{"formula": "Cu", "sg": "Fm-3m", "xc": "r2SCAN", "density of electronic states g(E) within roughly 0.2 eV on either side of the Fermi level [states/eV per atom]": 0.283, "mean magnitude of the group velocity on the Fermi surface [10⁵ m/s]": 11.54}
{"formula": "GePbCSn", "sg": "No. 156", "xc": "PBE", "ΔE_f [eV atom⁻¹]": 0.73}
{"formula": "Ni7Al2Ge2", "sg": "No. 187", "xc": "MACE-MPA-0 (machine-learned potential)", "G_VRH [GPa]": 56.80, "aggregate Young's modulus Y (VRH) [GPa]": 151.9, "elastic tensor component C11 [GPa]": 258.7, "elastic tensor component C12 [GPa]": 163.7, "elastic tensor component C13 [GPa]": 71.87, "elastic tensor component C33 [GPa]": 274.4}
{"formula": "LuNaSSe", "sg": "No. 109", "case": "+1% [110] uniaxial strain", "xc": "PET-MAD-S 1.6 (machine-learned potential)", "average volume per atom [Å³/atom]": 22.5}
{"formula": "Ge2VSbTe5", "sg": "No. 156", "case": "under biaxial strain of -2.25% in the (0001) plane", "xc": "rev-vdW-DF2", "out-of-plane strain ε_⊥ for the (0001) orientation [%]": 2.098}
{"formula": "BiAl3O6", "sg": "No. 6", "xc": "HSE06@PBE", "calculated band gap [eV]": 1.34}
{"formula": "rhombohedral perovskite LaGaO3", "case": "relaxed from R-3c", "xc": "PBE", "mass per unit volume [g cm⁻³]": 6.992, "average nearest-neighbor distance [angstrom]": 2.087, "length of lattice vector a [angstrom]": 5.600, "lattice parameter c [angstrom]": 13.46, "minimum nearest-neighbour distance for Ga [angstrom]": 2.006, "expt.": "a = 5.543, c = 13.433 Å (diffraction); LaGaO3 (perovskite, Pnma): density 7.208 g/cm³ (from unit-cell volume)"}
{"formula": "NbSiC2", "sg": "No. 156", "xc": "MACE-MPA-0 (machine-learned potential)", "remark": "without LO-TO splitting", "top zone-centre optical mode [cm⁻¹]": 680}